Calculated properties

With optB86b-vdW, we obtain for a neutral Ge interstitial in SnGeSi4 (space group P-3m1) (36-atom cell) a near-Fermi-level density of states (DOS, window half-width ≈ 0.4 eV) of 0.149 states/eV per atom. With HSE06, we obtain for a Cl substitutional on Te (ClTe) (site 2 of 2) in monoclinic ordered CdSe0.2Te0.8 (space group Cm) (on 1 of 12 sublattice sites) a calculated widest DOS gap near the Fermi level EF of 1.211 eV and a calculated occupied-unoccupied gap of 0.000 eV. Measurements on undoped CdSe0.2Te0.8 (alloy, F-43m) find a band gap of 1.43 eV (photoluminescence). Calculations on Cl substituting for O (4-fold site) in CaSc2MoO6 (space group R3) (1 in 24) with r2SCAN+rVV10 (remark: doubtful: it includes the strain energy of another functional's geometry) yield an energy of substitution of 2.64 eV. Calculations on a (110)-oriented tetragonal beryllium cadmium selenide BeCdSe2 surface (space group I-42d) (d_slab = 8.0 Å) with HSEsol yield a calculated energy gap of 3.10 eV. Calculations on Ti substituting for Lu in La2YLuO6 (space group P21/c) (1 in 4) with PBEsol yield an energy of substitution of 1.86 eV. Calculations on trigonal Fe3Co5 intermetallic (space group P3m1) with PBEsol yield a formation energy from the elements of 0.05 eV atom⁻¹. With optB88-vdW, we obtain for LaPd5Ge2 (space group C2/m) a near-Fermi-level density of states (DOS, window half-width ≈ 0.4 eV) of 0.495 states/eV per atom. With r2SCAN, we obtain for a Ga substitutional on Ge (GaGe) in rhombohedral barium strontium platinum germanide BaSrPtGe (space group R3m) (on 1 of 7 sublattice sites) an energy of substitution of 0.23 eV. Calculations on a (100)-oriented tetragonal hafnium silver germanide HfAgGe2 surface (space group P4/nmm) (d_slab = 5.8 Å) with PET-MAD-S 1.6 (machine-learned potential) yield a specific surface energy of 1.66 J/m^2. Calculations on the (100) surface of UIr2Ge2 (space group P4/nmm) (4.1 Å film) with HSE06 (remark: not the ground state; doubtful) yield a WF of 3.81 eV. With MACE-MPA-0 (machine-learned potential), we obtain for orthorhombic tantalum vanadium nitride Ta5VN10 (space group Amm2) a V/N of 12.6 Å^3/atom. With HISS, we obtain for monoclinic barium copper germanide BaCu2Ge (space group C2/m) a calculated energy gap of 0.00 eV. Calculations on the (10-10) surface of TaIrRh (space group P63/mmc) (3.8 Å film) with vdW-DF2 yield a WF of 4.13 eV. With r2SCAN, we obtain for a neutral O interstitial in Pt5Ag7 (space group Pm) (36-atom cell, Pt-rich) a ΔEf of 1.16 eV. With HSE06, we obtain for the (110) surface of Zr2TaFe (space group P4mm) (8.8 Å film) a calculated energy gap of 0.00 eV. Calculations on rhombohedral mercury lead oxide HgPbO3 (space group R-3) with r2SCAN yield a V/N of 14.5 Å^3/atom. Calculations on monoclinic CoCu2GeO5 (space group C2/m) with r2SCAN yield a maximum local spin moment of 2.693 Bohr magnetons. With r2SCAN, we obtain for cubic rubidium silver chromium chloride Rb2AgCrCl6 (space group Fm-3m) a calculated widest DOS gap near the Fermi level EF of 1.769 eV and a calculated occupied-unoccupied gap of 1.769 eV. With PBEsol, we obtain for a (101)-oriented tetragonal vanadium boride V3B2 surface (space group P4/mbm) (d_slab = 9.2 Å) a specific surface energy of 4.19 J/m^2. With r2SCAN+SOC, we obtain for the (100) surface of CaHf2Ir2 (space group I4/mmm) (4.4 Å film) a WF of 3.29 eV. With HSE06, we obtain for a (010)-oriented monoclinic Rb2HOCl surface (space group P21/m) (d_slab = 4.4 Å) a calculated direct band gap of 4.534 eV. With PBEsol, we obtain for a (11-20)-oriented trigonal molybdenum zinc indium fluoride MoZnInF6 surface (space group P312) (d_slab = 5.5 Å) a specific surface energy of 0.47 J/m^2. Calculations on the (010) face of orthorhombic Pd2Bi intermetallic (space group Cmc21) (d_slab = 18.2 Å) with HSE06 yield a calculated energy gap of 0.00 eV. In the lab, bulk Pd2Bi (phase not stated) shows a band gap of 0 eV (a metal, no gap). With HSE06, we obtain for the (010) face of orthorhombic Sc2IrCoGa4 intermetallic (space group Amm2) (d_slab = 10.2 Å) a WF of 4.39 eV. With PBEsol+DMFT, we obtain for tetragonal lanthanum rhodium silicide LaRh2Si2 (space group I4/mmm) a calculated energy gap of 0.00 eV. Calculations on trigonal GaAl2B3N6 (space group P31m) with LDA yield a hole effective mass mh* harmonically averaged over directions of 0.855 m0. With rev-vdW-DF2, we obtain for the (10-10) face of trigonal Ti2NbRu6Al3 intermetallic (space group P-3m1) (d_slab = 11.1 Å) a WF of 4.41 eV. Calculations on a (100)-oriented tetragonal MoCs2OF5 surface (space group I4mm) (d_slab = 12.9 Å) with r2SCAN yield an IP of 4.83 eV. Calculations on hexagonal CaPt2In intermetallic (space group P63/mmc) with mBEEF (remark: doubtful: it includes the strain energy of another functional's geometry) yield a formation energy from the elements of -0.76 eV atom⁻¹. With r2SCAN, we obtain for neutral Ag on the Al site (AgAl) in hexagonal silver gold aluminum oxide AgAuAl2O4 (space group P-6m2) (supercell of 32 atoms) a mean radial shift ⟨Δr⟩ of the defect's first neighbours (negative if inward) of 0.184 Å and a maximum displacement of a host atom from its unrelaxed position of 0.195 Å. Calculations on rhombohedral magnesium chromium oxide MgCrO3 (space group R-3) with r2SCAN yield a formation energy from the elements of -2.46 eV atom⁻¹. With r2SCAN+rVV10, we obtain for a neutral Pt-on-Fe antisite (next to 6 Ni, 4 Pd and 2 Pt) in Fe3PtPd3Ni5 (space group Pm) (24-atom cell) a near-Fermi-level density of states (DOS, window half-width ≈ 0.4 eV) of 0.709 states/eV per atom, a degree of spin polarisation around EF of -57.16 %, a net spin magnetization integrated over the cell of 26.6 Bohr magnetons and a maximum local spin moment of 3.391 Bohr magnetons.